Computed values

| Formula | Space group | experiment | Method | Incompressibility [GPa] |
|---|---|---|---|---|
| CsInBiH | P3m1 | - | AM05 | 18 |
| Ba₂Nb₂O₇ | C2/m, no. 12 | - | MACE-MPA-0 (machine-learned potential) | 48 |
| Zr₂Ge | P4/nmm, no. 129 | - | PET-MAD-S 1.6 (machine-learned potential) | 106 |
| Sb2Te3 | C2/m | Sb2Te3 (R-3m): bulk modulus 40 GPa (equation of state with B' = 4.0) | PET-OMat-S+D3(BJ) (machine-learned potential) | 25 |
| Zn2SnAs3 | Cc | - | PET-MAD-S 1.6 (machine-learned potential) | 59 |
| A15 Ta₃Si | - | - | r2SCAN | 208 |
| Cd₂HgO₃ | Cc, no. 9 | - | SevenNet-0+D3(BJ) (machine-learned potential) | 89 |
| CuAl2-type Ta₂Ni | - | - | PET-OMat-S (machine-learned potential) | 204 |
| Fe₂Pd₄Ni₅ | C2/m, no. 12 | - | MACE-MPA-0 (machine-learned potential) | 185 |
| TaV₃Fe₄P₄ | Pm, no. 6 | - | PET-OMat-S (machine-learned potential) | 234 |
| SrPb₂Te₂Se | Immm, no. 71 | - | r2SCAN | 42 |
| Ta2Mo5 | R-3m | - | EAM (force field) | 242 |
| Au₄Cu₄In | I4/m, no. 87 | - | PBEsol | 143 |
| Pt₃Al₂ | P6₃/mmc, no. 194 | - | MEAM (force field) | 180 |
| AgZnGaS₃ | Cm, no. 8 | - | SevenNet-0 (machine-learned potential) | 60 |
| PtCo₂Rh₃Al₆ | Cmmm, no. 65 | - | PET-OMat-S (machine-learned potential) | 181 |
| Ba₂ZnNSb | P2₁/m, no. 11 | - | MACE-MPA-0 (machine-learned potential) | 36 |
| W₃Mo₃Al₂ | Pmm2, no. 25 | - | r2SCAN | 253 |
| SrPdP | Amm2 | - | MACE-MPA-0 (machine-learned potential) | 76 |
| Y₂ScH₃I₆ | Cm, no. 8 | - | HSE06+D3(BJ) | 33 |
| SrNb₂O₆ | C2/m, no. 12 | - | MACE-MPA-0 (machine-learned potential) | 85 |
| In₃Al₂PSb₄ | Cm, no. 8 | - | PBEsol | 51 |
| HgZnSe2 | Pmn21 | - | PBEsol | 57 |
| Ni2AgCu5 | Pmm2 | - | SevenNet-0 (machine-learned potential) | 142 |